According to PBEsol, TlHBr (Immm) (remark: doubtful) has a lattice constant c of 17.64 Å. According to PET-MAD-S 1.6 (machine-learned potential), tetragonal Hf1 Pd2 Si4 V1 (P4/mmm) has a bulk modulus of 163 GPa. According to DD-RSH-CAM, thortveitite (Sc2Si2O7) (C2/m) has a calculated smallest direct gap of 8.955 eV. At the PBEsol level, diamond (C) (under uniaxial strain of -2.4% in the [111] direction) shows a calculated smallest direct gap of 5.321 eV. In the lab, unstrained C (diamond, Fd-3m) shows a smallest direct gap of 7.3 eV (298 K). At the r2SCAN level, orthorhombic Mg4 Ni1 Rh1 (Cmmm) (-2% biaxial strain parallel to (010)) shows a longest distance from Rh to its first shell of neighbours of 2.653 Å and a strain normal to the (010) plane of 1.287 %. At the r2SCAN level, tetragonal ordered MgS0.5Se0.5 (I-42d) (-1% biaxial strain parallel to (001)) shows an energy relative to the unstrained cell of 0.827 meV/atom and a mean in-plane stress, positive in tension of -0.537 GPa. According to HSE06, NiAs-type AuSn (under uniaxial strain of +1% in the [1-100] direction) has a volume of 23.0 Å³ per atom. Experimentally, unstrained AuSn (P63/mmc) has a volume of 22.35 Å³/atom (diffraction). At the LDA level, SnGe5 (Imm2) shows a lowest optical phonon at the zone centre (negative if imaginary) of 65.53 cm⁻¹. At the r2SCAN level, orthorhombic Ag1 In1 S2 (Pmn2_1) shows an energy of formation of -0.51 eV per atom. At the HSE06 level, hexagonal Cu3 Sn1 (P6_3/mmc) (-1% biaxial strain parallel to (0001)) shows a volume of 14.3 Å³ per atom. Experimentally, unstrained Cu3 Sn1 (Cmcm) has a volume of 14.29 Å³/atom (293 K, diffraction). According to BEEF-vdW, hexagonal Cd2 Sc1 (P6/mmm) has an energy of formation of -0.20 eV per atom. According to r2SCAN, InGaAl2Sb4 (Pmm2) has a lowest optical phonon at the zone centre (negative if imaginary) of 46.99 cm⁻¹, a mean lattice thermal conductivity at 300 K of 19.87 W/(m K) and a mean lattice thermal conductivity at 300 K with a single isotope of each element of 20.09 W/(m K). At the HSE06 level, tetragonal Cu1 Ni1 Ru1 (I4mm) (remark: doubtful: it includes the strain energy of another functional's geometry) shows an energy of formation of 0.29 eV per atom. According to PBEsol, tetragonal Ba1 La2 O2 (I4/mmm) (constrained to the BaY2O2 lattice) has a resistivity times mean free path, ρλ (along c) of 28.93 10⁻¹⁶ Ω m². At the r2SCAN level, tetragonal C1 In1 Ti2 Y1 (P4/mmm) shows a density of states within about 0.2 eV of the Fermi level of 0.803 states/eV per atom, a Drude plasma energy (mean over directions) of 3.047 eV, a Drude plasma energy (in the basal plane) of 3.001 eV, a Drude plasma energy (along c) of 3.138 eV, a resistivity times mean free path, ρλ (mean over directions) of 16.20 10⁻¹⁶ Ω m² and a resistivity times mean free path, ρλ (in the basal plane) of 16.25 10⁻¹⁶ Ω m². According to r2SCAN, tetragonal Ta1 V2 (I4/mmm) has a resistivity at 300 K of 36.7 μΩ cm.